DFT results

PBE+U predicts that trigonal MnAgLiF$_6$ [P$\bar{3}$] has a total magnetic moment per atom of 0.3 μB/atom.

DFT (PBE) predicts that a sheet of FeRuBr$_6$ (+0.8% biaxial strain in its plane) has a total magnetic moment per atom of 0.6 μB/atom.

PBE+D3(BJ) gives trigonal SnHfS$_4$ [P3m1] a hole effective mass m$_h$* harmonically averaged over directions of 0.819 m_e.

DFT (PBE) gives YZr2Ni3Al3 [Imm2] (-1.2% biaxial strain in the (001) plane) (remark: doubtful) a strain-induced change in total energy of 3.168 meV per atom.

PET-MAD-S 1.6 (machine-learned potential) gives rhombohedral ScKO$_2$ [R$\bar{3}$m] (-3% uniaxial strain along [1-100]) a lowest optical-branch frequency at the BZ center (negative for an imaginary mode) of 122.3 cm^-1.

PBE+D3 predicts that tetragonal CdSnCs$_2$I$_6$ [P4/m] (remark: doubtful: it includes the strain energy of another functional's geometry) has an E$_f$ of -1.4 eV per atom.

GFN1-xTB (tight binding) gives trigonal ordered MoS$_{1.25}$Se$_{0.75}$ [P3m1] (remark: doubtful: it relaxed to a cell whose proportions differ from the given one's by over 8%) a volume per atom of 19 Å³/atom.

rSCAN gives CoNi [P63/mmc] a density of states N(E) averaged over approximately E$_F$ ± 0.2 eV of 0.991 states/eV per atom, a ⟨v$_F$⟩ of 3.460 10⁵ m/s, a spin polarisation in the vicinity of the Fermi level of -72.65 % and a maximum local spin moment of 1.866 Bohr magnetons. As measured, CoNi (Fm-3m) has an ordered moment of 1.8 μB (for Co, neutron diffraction).

r2SCAN meta-GGA predicts that monoclinic SnZn$_2$GeO$_6$ [C2/m] (+2% uniaxial strain along [001]) (remark: doubtful) has a hole effective mass m$_h$* harmonically averaged over directions of 1.437 m_e.

DFT (PBEsol) gives tetragonal PbInAg$_6$ [P4/mmm] a density of states N(E) averaged over approximately E$_F$ ± 0.2 eV of 0.290 states/eV per atom.

DFT (PBEsol) gives cubic ZnSe [Fm$\bar{3}$m] a calculated density of 6.526 g/cm3, an average nearest-neighbor distance ⟨d$_{NN}$⟩ of 2.638 Å, a unit cell dimension a of 5.277 Å and an average nearest-neighbor distance at the 6-coordinate Zn site of 2.638 Å. Experiment gives ZnSe (zincblende, F-43m) a density of 5.27 g/cm³.

SCAN predicts that orthorhombic InBPAs [Pmm2] (remark: doubtful: it includes the strain energy of another functional's geometry) has an E$_f$ of 0.1 eV per atom.

PET-OMat-S (machine-learned potential) gives orthorhombic ordered MoSi$_{0.5}$Ge$_{1.5}$ [Amm2] an E$_f$ of -0.2 eV per atom.

PET-OMat-S (machine-learned potential) gives orthorhombic NbRuO$_4$ [Cmmm] a lowest optical-branch frequency at the BZ center (negative for an imaginary mode) of -87.37 cm^-1.

PET-MAD-S 1.6 (machine-learned potential) gives In2Ga3NAs4 [R3m] a volume per atom of 22 Å³/atom.

DFT (PBEsol) predicts that anti-Ruddlesden–Popper Ca4As2O [I4/mmm] has a calculated density of 3.488 g/cm3, an average nearest-neighbor distance ⟨d$_{NN}$⟩ of 2.551 Å, a unit cell dimension a of 4.509 Å, a cell length c of 15.28 Å and an average nearest-neighbor distance at the 2-coordinate Ca site of 2.514 Å. Experimentally, it has a = 4.537 Å.

PBE+U gives ScBi4Mn3O12 [C2] an E$_f$ of -2.0 eV per atom.

DFT (PBE) predicts that orthorhombic Pt3Zn3TlSn [Amm2] has a volume per atom of 18 Å³/atom.

SCAN predicts that monoclinic Nb$_5$TaTiN$_7$ [Cm] has a density of states N(E) averaged over approximately E$_F$ ± 0.4 eV of 0.395 states/eV per atom.

PBE+D3(BJ) gives Ta2Mo2S7Se [P3m1] a volume per atom of 18 Å³/atom.

r2SCAN meta-GGA gives HfSiO4 [Pmma] a volume per atom of 23 Å³/atom. Experimentally, HfSiO4 (I41/amd) has a volume of 10.73 Å³/atom (diffraction).

BLYP predicts that tetragonal ScMgS$_2$I [I$\bar{4}$m2] (+1.5% biaxial strain in the (001) plane, other dimensions held) has a strain-induced change in total energy of 3.285 meV per atom and a mean in-plane normal stress in the tension-positive convention of 1.280 GPa.

DFT (PBE) predicts that rhombohedral Ti$_2$CN [R$\bar{3}$m] (-1.2% uniaxial strain along [1-100]) has a mean strain normal to the load axis of 0.261 %.

SevenNet-0 (machine-learned potential) predicts that anti-K2NiF4-type Sr$_4$P$_2$O has a volume per atom of 27 Å³/atom.